Q: What does r2SCAN+U give for scheelite-type UGeO4?
A: The incompressibility is 189 GPa.

Task: estimate the r2SCAN+U result for Mn2O3(OH) (space group Pc).
Answer: shear modulus μ 74 GPa and tensile modulus 196 GPa

Q: What does r2SCAN+rVV10 give for Ag5(PO4)Te (space group P4/nmm)?
A: The theoretical band gap is 0.7 eV.

Task: estimate the DFT-HSE06 result for KBe2(BO3)F2 (space group R32).
Answer: theoretical minimum direct band gap 8.14 eV
Measurements on it find an optical gap of 8.43 eV (UV absorption edge).

Q: What does DFT-r2SCAN give for BaMgMnBi2 (space group I-4m2)?
A: The maximum local magnetic moment is 4.32 Bohr magnetons, the saturation magnetisation μ_0M_s is 0.00 T and the energy gain of the FM state over the most stable alternative spin configuration is -86 meV per magnetic atom.

Task: estimate the DFT-PBE result for CsSmGeS4 (space group P21) (remark: 4f moments left out).
Answer: magnetic moment 0.0 μB per atom

Task: estimate the DFT-HSE06 result for LiGaSi2N4 (space group Cmc21).
Answer: formation enthalpy -1.0 eV per atom

Q: What does r2SCAN+U give for MnV2O5 (space group P1)?
A: The V/N is 10 Å³ per atom.

Q: What does r2SCAN+U+rVV10 give for V(OH)3 (space group Cc)?
A: The calculated density is 3.27 g cm⁻³ and the decomposition energy ΔE_d (compound minus competing phases) is 24 meV atom⁻¹.

Task: estimate the DFT-r2SCAN result for Li3In2GaSn3 (space group Imm2).
Answer: magnetic moment 0.0 μB per atom

Task: estimate the DFT-PBE result for ZnS2 (space group Pa-3).
Answer: calculated density 3.98 g cm⁻³, decomposition energy ΔE_d (compound minus competing phases) 175 meV atom⁻¹ and atomisation energy per atom 2.78 eV per atom

Q: What does DFT-r2SCAN give for Y3SiTe6 (space group Cccm)?
A: The V/N is 35 Å³ per atom.